DFT results

[r²SCAN] Mg1 Ni1 Sn1 [F-43m, cubic]: modulus of elasticity in shear = 42 GPa, elastic modulus = 109 GPa
[r²SCAN] A15 Cr3Si, spin-restricted: modulus of elasticity in shear = 170 GPa, elastic modulus = 422 GPa; vs experiment: Cr3Si (Pm-3n): shear modulus = 137 GPa, Young's modulus = 351 GPa
[r²SCAN] B2 O4 Sr1 [C2/c, monoclinic]: modulus of elasticity in shear = 37 GPa, elastic modulus = 96 GPa
[r²SCAN+rVV10] Na1 S1 Tl1 [P2_1/m, monoclinic]: modulus of elasticity in shear = 15 GPa, elastic modulus = 37 GPa